DFT results

- CGe (R-3m, rhombohedral), uniaxial [0001] strain of -1.2%: RPBE calculated VBM–CBM gap 0.69 eV
- zinc-blende AlP (F-43m), +2% uniaxial strain along [001], other dimensions held: GW (G0W0@LDA) calculated VBM–CBM gap 2.33 eV; vs experiment: unstrained AlP (F-43m): band gap 2.5 eV (0 K)
- GaNaTe2 (I-42d, tetragonal): LDA calculated VBM–CBM gap 1.47 eV
- β-Li3N (P63/mmc, hexagonal): HSE06@PBE calculated VBM–CBM gap 2.31 eV; vs experiment: Li3N (hexagonal alpha-Li3N, P6/mmm): band gap 2.18 eV (single crystal, optical measurement)
- rock-salt CaO (Fm-3m), +1.5% uniaxial strain along [001]: LDA calculated VBM–CBM gap 3.44 eV; vs experiment: unstrained CaO (Fm-3m): band gap 7.0 eV
- AlAsBN (R3m, rhombohedral), 2 GPa: rev-vdW-DF2 calculated VBM–CBM gap 0.28 eV
- zinc-blende AlAs, uniaxial [110] strain of -1.5%: LDA calculated VBM–CBM gap 1.19 eV; vs experiment: unstrained AlAs (F-43m): band gap 2.15 eV (300 K)
- B2 ScRu (Pm-3m), +1% biaxial strain in the (001) plane: LDA calculated VBM–CBM gap 0.00 eV
- Cu2GaO4Sc (R-3m, rhombohedral), 1/1 SL: PBE0 calculated VBM–CBM gap 3.25 eV
- ordered Sc0.5In0.5N (P3m1, trigonal), -3% (0001) biaxial strain: HSE calculated VBM–CBM gap 2.53 eV
- antifluorite K2Se (Fm-3m): HSE calculated VBM–CBM gap 2.99 eV
- Al3Cu2 (P-3m1, trigonal), -1% (0001) biaxial strain: rVV10 calculated VBM–CBM gap 0.00 eV